Calculated properties

Compound, Space group, System, Functional, Remark, Result, measured
Ru₇RhB₁₆, Imm2, -, DFT-r2SCAN, -, bulk modulus 293 GPa, -
chalcopyrite CaGeN₂, -, -, DFT-r2SCAN, -, shear modulus 55 GPa; Young's modulus 144 GPa, -
BaThW₄Si₄C₂, P4/mmm, -, DFT-r2SCAN, -, shear modulus 112 GPa; Young's modulus 271 GPa, -
Mg₄InPTe₄, P2₁, -, DFT-HSE06, -, formation energy -0.86 eV/atom, -
Pm₃BiO₆, Ia3̄, -, DFT-HSE06, 4f levels left out, computed least direct gap 3.52 eV; computed band gap with spin-orbit coupling 3.30 eV, -
CdSnSe₂, R3̄m, -, DFT-r2SCAN, -, formation energy -0.52 eV/atom, -
Nb7C6, C2/m, (102) surface, DFT-r2SCAN, -, surface energy 1.88 J/m2, -
NaTi₉Ta₄NS₂₅, P3, -, DFT-r2SCAN, -, shear modulus 17 GPa; Young's modulus 42 GPa, -
Ba12Ga3AlTe2O24, Pm, -, G0W0@r²SCAN, -, computed band gap by G0W0 4.65 eV, -
BaCu₄Ag(201), Cmmm, -, DFT-r2SCAN, -, surface energy 0.80 J/m2, -
actinium triiodide (AcI₃), P2₁/m, (201) surface, r²SCAN+rVV10, -, surface energy 0.11 J/m2, -
Al₂GeS₄, P3̄m1, -, r²SCAN+rVV10, -, net magnetic moment 0.00 μB/atom, -
PbMgGeS4, I-4, -, DFT-r2SCAN, -, net magnetic moment 0.00 μB/atom, -
ZnAl, R3̄m, -, DFT-r2SCAN, -, bulk modulus 89 GPa, -
Zn₈RhGe₆AsO₂₄, P1̄, spin-unpolarized, r²SCANh, -, volume 9.3 Å³/atom, -
BiAuO₂, Pnma, -, HSE06 with spin-orbit coupling, -, computed band gap 1.61 eV, -
Ba₃TiO₅, P4/ncc, -, DFT-HSE06, -, computed least direct gap 4.53 eV; computed band gap with spin-orbit coupling 4.52 eV; density 5.49 g/cm³; energy above competing phases -5 meV/atom, -
LaPtSi, I41md, "neutral La vacancy, La-rich", DFT-r2SCAN, -, formation energy 4.64 eV, -
RaHfN₂, Cmce, -, DFT-HSE06, -, computed least direct gap 1.79 eV; computed band gap with spin-orbit coupling 1.75 eV, -
AgBi₂CuCl₈, P2/c, -, DFT-r2SCAN, -, net magnetic moment 0.00 μB/atom, -
HfVSi2, Pbam, -, DFT-r2SCAN, -, largest atomic moment 0.65 μB; magnetisation 0.06 T; size of the spin polarisation at Fermi level 19 %, -
MoTeO₆, R3̄, neutral oxygen monovacancy, r²SCAN with the RPA's correction, -, energy of a vacancy of O with the RPA's correction 1.44 eV, -
ordered inverse spinel dimagnesium titanate, -, "ion: H, by: interstitial, directions: 1", "HSE06 (on a learned potential's structures, which DFT didn't relax again where its forces were small, with any size correction from that potential's own relaxations, and in HSE06's lattice)", -, "migration barrier for interstitial H along the easiest path, by HSE06 0.39 eV", -
CaFeO3, Pnma, -, r²SCAN+U, -, largest atomic moment 3.48 μB; magnetisation 0.87 T; size of the spin polarisation at Fermi level 100 %; lead of parallel spins over the best other order 15 meV per magnetic atom, "ordered moment = 3.5 μB (for Fe, the larger of two Fe moments, in a spiral model, at 15 K, by neutron diffraction, on a powder)"